DFT results

GeSiC2 (P-4m2) / HSE06@PBE / calculated smallest direct gap 2.659 eV
Ge4SSe2Te (No. 6), (001) plane strained biaxially by -2% / LDA+SOC / calculated smallest direct gap 0.462 eV
MgZnSSe (No. 123) / r²SCAN / volume 18 Å³/atom
tetragonal WSi2 (I4/mmm), -1% biaxial strain in the (100) plane / PBEsol / volume 13 Å³/atom [measured: unstrained WSi2 (I4/mmm): volume = 13.48 Å³/atom (diffraction)]
zinc blende tantalum(IV) carbide / LDA / density of states within about 0.2 eV of the Fermi level 0.365 states/eV per atom / mean Fermi velocity 6.889 10⁵ m/s
Mn2RhPd (No. 123) / PBE (remark: not the ground state) / density of states within about 0.2 eV of the Fermi level 0.551 states/eV per atom / mean Fermi velocity 3.724 10⁵ m/s / spin polarisation near the Fermi level 43.50 % / largest spin moment on one atom 3.812 μB
Gd2O2Te (gadolinium oxytelluride) (No. 139) / r²SCAN / magnetic moment 2.8 μB/atom
AlBN2 (Pmm2), at 4.5 GPa / r2SCAN+D3(BJ) (remark: doubtful) / hole mass (harmonic mean over directions) 1.098 m_e
ordered AuAl1.25Ga0.75 (No. 111), ordering with P-42m symmetry, 58% of pairs unlike / PBEsol / density of states within about 0.4 eV of the Fermi level 0.331 states/eV per atom
MnFeNi6 (P4/mmm), -1.2% biaxial strain in the (001) plane / PBE / density of states within about 0.2 eV of the Fermi level 0.732 states/eV per atom / spin polarisation near the Fermi level -41.18 % / largest spin moment on one atom 3.314 μB / energy relative to the unstrained cell 2.635 meV/atom / mean in-plane stress, positive in tension -3.229 GPa
AlN (F-43m) / MS2 / volume 10 Å³/atom [measured: AlN (P63mc): volume = 10.43 Å³/atom (diffraction)]
CdZn2Te3 (I-4m2) / r2SCAN+D3(BJ)-ATM / calculated band gap 1.5 eV